Computed values

According to DFT-PBEsol, HfGeSi4N8 (space group I-4) has a theoretical band gap of 2.49 eV.
At the rev-vdW-DF2 level, SnGe3S2Se2 (space group Imm2) shows a unit-cell parameter a of 5.643 Å, a unit cell dimension b of 5.675 Å, a cell length c of 11.41 Å, a volumetric mass density of 5.079 g cm⁻³ and a nearest-neighbor distance averaged over all atoms of 2.613 Å.
At the DFT-PBEsol level, HfTiN2 (space group P4/mmm) (at 4 GPa) shows an average volume per atom of 10.3 Å^3/atom.
According to MACE-MPA-0 (machine-learned potential), NiPdGeSi (space group Pm) has an E_f of -0.40 eV per atom.
At the DFT-PBE level, GeSiC2 (space group P3m1) shows an E_f of 0.07 eV per atom.
According to PET-OMat-S (machine-learned potential), Cs2YAsSe (space group P-6m2) (+1.6% uniaxial strain along [11-20]) (remark: doubtful: it relaxed to a cell whose proportions differ from the given one's by over 8%) has a strain-induced change in total energy of 0.019 meV atom⁻¹ and an axial stress under uniaxial loading (tensile positive) of 0.026 GPa.
According to MACE-MPA-0 (machine-learned potential), BC2O (space group P2221) (remark: doubtful: it relaxed to a cell whose proportions differ from the given one's by over 8%) has an average volume per atom of 7.6 Å^3/atom.
According to DFT-PBE, W (-0.75% biaxial strain in the (110) plane) has a volumetric mass density of 19.11 g cm⁻³, a nearest-neighbor distance averaged over all atoms of 2.736 Å, a shortest W–X distance (X in the first shell) of 2.736 Å, a distance from W to its farthest first-shell neighbor of 2.761 Å and an out-of-plane strain ε⊥ for the (110) orientation of 0.633 %. Measurements on unstrained W (cubic, Im-3m) find a density of 19.3 g/cm³.
At the optB88-vdW level, CoNiSi4 (space group R-3m) (-0.5% uniaxial strain along [1-100]) shows a density of states within about 0.4 eV of the Fermi energy of 0.205 states/eV per atom.
According to DFT-PBEsol, Cd2Al3InSe8 (space group C2) has an average volume per atom of 25.9 Å^3/atom.
At the DFT-PBE level, Mo3Ni (space group Pm-3m) shows a density of states within about 0.2 eV of the Fermi energy of 0.811 states/eV per atom and an average vF of 5.383 10⁵ m/s.
According to DFT (r2SCAN), YScO3 (space group P3m1) has a direction-averaged hole mass mh (harmonic mean) of 0.951 m_0.
According to SevenNet-l3i5 (machine-learned potential), MnTe (space group P63/mmc) (-1% biaxial strain in the (0001) plane) (remark: doubtful: it relaxed to a cell whose proportions differ from the given one's by over 8%) has an average volume per atom of 22.6 Å^3/atom. Experiment gives unstrained MnTe (Fm-3m) a volume of 26.73 Å³/atom (diffraction).
At the PET-OMAD-S (machine-learned potential) level, a free-standing 2D crystal of SnSSe (+1% biaxial strain in its plane) shows a strain-induced change in total energy of 1.988 meV atom⁻¹ and an average in-plane stress σ2D (+ tensile, − compressive) of 0.774 N/m.
According to DFT (r2SCAN), β-Fe2PO5 (+0.8% uniaxial strain along [001]) has a density of states within about 0.4 eV of the Fermi energy of 0.136 states/eV per atom, a maximum site-projected spin moment of 3.899 Bohr magnetons, a strain-induced change in total energy of 0.293 meV atom⁻¹ and an axial stress under uniaxial loading (tensile positive) of 1.270 GPa. In experiments on unstrained Fe2PO5 (Pnma), the ordered moment is 4.22 μB (for Fe, the larger of two iron sites, at 12.1 K).
At the Stillinger-Weber (force field) level, Cd2HgS3 (space group Imm2) (-2.25% biaxial strain in the (001) plane, other dimensions held) shows a strain-induced change in total energy of 11.90 meV atom⁻¹ and an avg. in-plane stress (+ = tension) of -3.544 GPa.